DFT results

[r2SCAN meta-GGA] wurtsalt ZnZrN2 in P3m1: V/N = 12.3 Å³ per atom
[HSE06+D3] LiMgGa3As4 in P63mc: V/N = 20.9 Å³ per atom
[DFT (PBEsol)] Be2ZnP2 in R3m: V/N = 14.8 Å³ per atom
[r2SCAN meta-GGA] Ca3YBC5 in Pm: V/N = 14.7 Å³ per atom
[DFT (PBE)] cubic Laves phase NaPt2: V/N = 18.1 Å³ per atom; vs experiment: volume 17.45 Å³/atom (diffraction)
[r2SCAN+rVV10] YSbTe in P4/nmm: V/N = 27.9 Å³ per atom
[r2SCAN meta-GGA] Y6WO12 in R-3: V/N = 13.5 Å³ per atom; vs experiment: volume 13.45 Å³/atom (diffraction)
[r2SCAN+rVV10] RbLuS2 in R-3m: V/N = 25.7 Å³ per atom; vs experiment: volume 26.25 Å³/atom (293 K, diffraction)
[r2SCAN meta-GGA] Ca2MnH6 in Fm-3m: V/N = 9.8 Å³ per atom
[r2SCAN+rVV10] α-PbO2-type SnO2 in Pbcn: V/N = 11.8 Å³ per atom; vs experiment: SnO2 (P42/mnm): volume 11.92 Å³/atom (diffraction)
[r2SCAN meta-GGA] MgPdPt in Imm2: V/N = 15.5 Å³ per atom
[r2SCAN+rVV10] Sn4P3 in R-3m: V/N = 22.9 Å³ per atom
[r2SCAN+rVV10] Sr2PtGaGe2 in Imm2: V/N = 23.7 Å³ per atom
[r2SCAN+rVV10] AgScS2 in Fd-3m: V/N = 19.1 Å³ per atom
[r2SCAN meta-GGA] Mo2SbS2 in P21/m: V/N = 19.2 Å³ per atom; vs experiment: volume 18.68 Å³/atom (diffraction)
[r2SCAN+rVV10] alpha-Se2Br2: V/N = 32.0 Å³ per atom; vs experiment: volume 31.48 Å³/atom (diffraction)
[DFT (PBE)] Na2TiWO6 in R3: V/N = 11.6 Å³ per atom
[DFT (PBE)] LiPdSi in Cmcm: V/N = 13.8 Å³ per atom
[r2SCAN meta-GGA] Li2VWO6 in P1: V/N = 9.9 Å³ per atom
[r2SCAN meta-GGA] Na2PtH5 in P4/mmm: V/N = 11.7 Å³ per atom
[DFT (PBE)] MgAuSb in P63mc: V/N = 23.4 Å³ per atom
[r2SCAN meta-GGA] RbGeH3 in R3m: V/N = 18.3 Å³ per atom
[r2SCAN+rVV10] CsIBr2 in Pbam: V/N = 40.8 Å³ per atom
[r2SCAN+rVV10] Ga(NH2)F2 in C2/m: V/N = 10.4 Å³ per atom
[r2SCAN meta-GGA] Li3Pd3InGaGe4 in Pbam: V/N = 16.2 Å³ per atom
[r2SCAN meta-GGA] RbLaTi2O6 in Amm2: V/N = 12.3 Å³ per atom
[rev-vdW-DF2] ThPtSi in I41md: V/N = 21.2 Å³ per atom
[r2SCAN meta-GGA] NaScMo2O8 in P-3m1: V/N = 15.5 Å³ per atom
[DFT (PBE)] KCuP in P-6m2: V/N = 23.2 Å³ per atom
[r2SCAN+rVV10] ramsdellite TiO2 in Pnma: V/N = 11.1 Å³ per atom; vs experiment: volume 11.43 Å³/atom (diffraction)
[r2SCAN meta-GGA] TiCoAl5 in P4/mmm: V/N = 15.1 Å³ per atom
[r2SCAN meta-GGA] BPO4 in Pa-3: V/N = 9.6 Å³ per atom; vs experiment: BPO4 (P3121): volume 9.48 Å³/atom (diffraction)